We ran PBEsol on WSiC2 (Cm, monoclinic) ((001) plane strained biaxially by -2.4%) and found that its electronic density of states near the Fermi level (within about 0.4 eV) is 0.328 states/eV per atom, its E(ε) − E(0) is 21.78 meV per atom and its average of the two in-plane principal stresses (tension taken as positive) is -12.21 GPa.

In the lab, MoSSe (Janus 2H-type monolayer, P3m1) shows a highest zone-centre phonon of 441 cm⁻¹ (monolayer, 298 K, Raman). We ran PBE+D3(BJ) on MoSSe (P-6m2) (+6.75% shear strain between [11-20] and [1-100]) (remark: without LO-TO splitting) and found that its highest phonon wavenumber at q = 0 (without LO–TO splitting) is 455 cm-1.

Measurements on Pr2O3 (P-3m1) find a = 3.85, c = 6 Å (powder X-ray diffraction) and a density of 6.88 g/cm³ (trigonal). We ran PBEsol on Pr2O3 (P-3m1) and found that its lattice parameter along the a axis is 3.780 Å, its length of lattice vector c is 5.858 Å, its calculated density is 7.554 g/cm^3, its mean nearest-neighbor separation is 2.342 Å, its shortest O–X distance (X in the first shell) is 2.277 Å and its longest center-to-vertex distance in the O coordination polyhedron is 2.604 Å.

When MnS (P63/mmc) (-2.4% uniaxial strain along [11-20]) is calculated with SCAN, the calculated band gap is 0.55 eV.

When Ga4TeSeS2 (Pm, monoclinic) is calculated with GW (G0W0@PBE), the calculated lowest direct band-gap energy E_dir is 2.321 eV.

In the lab, ZnMgO2 (alloy, P63mc) shows a band gap of 4.5 eV (film). We ran HSE06@PBE on ZnMgO2 (Pmn21, orthorhombic) (-3% uniaxial strain parallel to [010]) and found that its calculated lowest direct band-gap energy E_dir is 3.586 eV.

When GaInAsSb (R3m, rhombohedral) is calculated with PBEsol, the electronic density of states near the Fermi level (within about 0.2 eV) is 0.112 states/eV per atom.

When Ti3ZrN4 (Pm-3m, cubic) is calculated with PBEsol, the calculated density is 6.016 g/cm^3, the mean nearest-neighbor separation is 2.157 Å, the lattice parameter along the a axis is 4.314 Å and the average distance from the Zr site to its 6 nearest neighbors is 2.157 Å.

We ran PBEsol on Ga3InN3As (P3m1, trigonal) and found that its formation energy per atom is -0.17 eV atom⁻¹.

When Mo4WTa3N4 (P4mm, tetragonal) ((001) plane strained biaxially by -1.5%) is calculated with PBEsol, the electronic density of states near the Fermi level (within about 0.4 eV) is 0.305 states/eV per atom and the average of the two in-plane principal stresses (tension taken as positive) is -10.00 GPa.

When P2Se5 (Fdd2, orthorhombic) is calculated with PBEsol, the formation energy per atom is 0.13 eV atom⁻¹.

When a two-dimensional (2D) nanosheet of SnS2 is calculated with PBE, the IP is 6.81 eV.

When Sn2ZnMgO6 (R3, rhombohedral) ((0001) plane strained biaxially by +2.4%, remaining dimensions unchanged) is calculated with PBE+D3(BJ) (remark: doubtful: the cell isn't fully relaxed), the E(ε) − E(0) is 15.43 meV per atom and the average of the two in-plane principal stresses (tension taken as positive) is 8.407 GPa.

When orthorhombic NiGe ((010) plane strained biaxially by -3%) is calculated with MACE-MPA-0 (machine-learned potential), the E(ε) − E(0) is 8.553 meV per atom and the average of the two in-plane principal stresses (tension taken as positive) is -3.421 GPa.

We ran PBE+D3(BJ) on a sheet of In2SeS and found that its conduction-band effective mass is 0.22 m₀.

We ran r2SCAN on TiHfMn2O6 (R3, rhombohedral) (remark: doubtful) and found that its conduction-band effective mass is 2.00 m₀.